Cs2HgSn3S8 (P212121): theory against experiment

Band gap. Calculations give 1.29 eV with LDA, 2.15 eV with r²SCAN, 2.91 eV with HSE06, corrected for spin-orbit coupling, 3.29 eV with PBE0, on the r²SCAN+rVV10 structure, 1.47 eV with optB86b-vdW, 2.60 eV with HSE, 2.06 eV with HLE17, on the r²SCAN+rVV10 structure, 3.62 eV with PBE0, 2.82 eV with r²SCANh, 1.41 eV with optB88-vdW, 2.61 eV with r²SCANh, on the r²SCAN+rVV10 structure, 1.79 eV with GGA-PBE, 2.10 eV with r²SCAN+D4 and 1.60 eV with GGA-PBEsol. Measurements give 2.72 eV (orthorhombic).

Volume. Calculations give 30.94 Å³/atom with HSEsol, 34.86 Å³/atom with GGA-PBE, 30.6 Å³/atom with optB88-vdW, 33.95 Å³/atom with PBE0, 32.68 Å³/atom with MS2, 34.58 Å³/atom with BEEF-vdW, 27.75 Å³/atom with LDA, 31.51 Å³/atom with SCAN, 33.93 Å³/atom with vdW-DF2, 34.06 Å³/atom with HSE, 30.5 Å³/atom with rVV10, 32.1 Å³/atom with r²SCAN, 30.35 Å³/atom with GGA-PBEsol and 30.86 Å³/atom with r²SCAN+D4. Measurements give 30.25 Å³/atom (293 K, diffraction).

Density. Calculations give 4.25 g/cm³ with r²SCAN+rVV10. Measurements give 4.231 g/cm³ (orthorhombic, from X-ray cell).